## wurtzite ZnO
PET-MAD-S 1.6 (machine-learned potential) results
V/N: 11.8 Å^3/atom
expt.: volume = 11.80 Å³/atom (diffraction)